tetragonal BeGeN2 (I-42d)
functional: r2SCAN+U
formation enthalpy: -0.76 eV atom⁻¹

rhombohedral LaBiO3 (R3c)
functional: r2SCAN+rVV10
formation enthalpy: -2.51 eV atom⁻¹

tetragonal Hf3Ga2 (P4/mbm)
functional: r²SCAN
formation enthalpy: -0.52 eV atom⁻¹

Ca4MnFe3O10 (P21/c)
functional: r2SCAN+U
formation enthalpy: -2.50 eV atom⁻¹

Mo2AlC MAX phase
functional: r²SCAN
formation enthalpy: -0.17 eV atom⁻¹

beta-TaON (P2_1/c)
functional: r²SCAN
formation enthalpy: -2.18 eV atom⁻¹

low-temperature monoclinic BiPO4
functional: r²SCAN
formation enthalpy: -2.09 eV atom⁻¹
experiment: formation enthalpy = -1173 kJ/mol, or -2.026 eV/atom (monoclinic)

tetragonal CaHf4N5 (I4/m)
functional: r²SCAN
formation enthalpy: -1.84 eV atom⁻¹

hexagonal ZrMn2 (P6_3/mmc)
functional: r²SCAN
formation enthalpy: -0.17 eV atom⁻¹
experiment: formation enthalpy = -74.1 kJ/mol (powder, high-temperature direct synthesis calorimetry)

monoclinic CuBSeS (Cc)
functional: r2SCAN+rVV10
formation enthalpy: -0.32 eV atom⁻¹

monoclinic Ni2Sb3Te (Pm)
functional: r2SCAN+rVV10
formation enthalpy: -0.22 eV atom⁻¹

monoclinic Pr2Dy3Si4 (P2_1/c)
functional: r²SCAN
formation enthalpy: -0.84 eV atom⁻¹